Mo2Ga2C (P63/mmc): theory against experiment

### Bulk modulus
| source | value | notes |
|---|---|---|
| SevenNet-l3i5 (machine-learned potential) | 148.1 GPa | calculated |
| HSEsol | 186.8 GPa | calculated |
| PET-OMAD-S (machine-learned potential) | 135.8 GPa | calculated |
| HISS | 188.1 GPa | calculated |
| DFT-PBEsol | 169.1 GPa | calculated |
| DFT-HSE06 | 175.9 GPa | calculated |
| GAM | 149.8 GPa | calculated |
| PET-MAD-S 1.6 (machine-learned potential) | 157.5 GPa | calculated |
| DFT-r2SCAN | 166 GPa | calculated |
| expt. | 139 GPa | synchrotron X-ray diffraction in a diamond anvil cell |

### Resistivity at 300 K
| source | value | notes |
|---|---|---|
| DFT-PBEsol | 24.22 μΩ cm | calculated |
| phonons alone in r²SCAN, at 300 K | 27.55 μΩ cm | calculated |
| DFT-r2SCAN | 27 μΩ cm | calculated |
| expt. | 52.5 μΩ cm | polycrystal, 295 K |

### Lattice constant a
| source | value | notes |
|---|---|---|
| DFT-r2SCAN | 3.043 Å | calculated |
| expt. | 3.033 Å | - |
| expt. | 3.031 Å | - |